- trigonal Co2Pd (P-3m1, No. 164), -3% equibiaxial strain in (0001), other strain components zero: LDA (VWN) density of states within about 0.2 eV of the Fermi level 0.807 states/eV per atom, mean Fermi velocity 4.025 10⁵ m/s, spin polarisation near the Fermi level -51.42 %, largest spin moment on one atom 1.710 μB
- trigonal Ge2Ga2Se5 (P-3m1, No. 164): rev-vdW-DF2 density of states within about 0.2 eV of the Fermi level 0.191 states/eV per atom
- hexagonal Cu6MgO4 (P63mc, No. 186): r2SCAN (remark: doubtful) density of states within about 0.4 eV of the Fermi level 0.162 states/eV per atom
- orthorhombic NbTiSi4 (Amm2, No. 38): PET-OMat-S (machine-learned potential) shear modulus (Hill average) 88.86 GPa, Young's modulus (Hill average) 221.1 GPa
- tetragonal PbTi2SnO6 (P4/mmm, No. 123): r2SCAN (remark: doubtful) mean electron effective mass 0.71 m_e
- cubic PtIrSi (F-43m, No. 216): WC density of states within about 0.2 eV of the Fermi level 0.292 states/eV per atom, mean Fermi velocity 10.57 10⁵ m/s
- sinoite (disilicon dinitride oxide), under biaxial strain of -1% in the (100) plane: PBE+D3(BJ) calculated smallest direct gap 5.255 eV
- cubic SrNbO3, P = 5 GPa: RPBE volume 13.3 Å³/atom; vs expt.: SrNbO3 (Pnma) at ambient pressure: volume 13.07 Å³/atom (diffraction)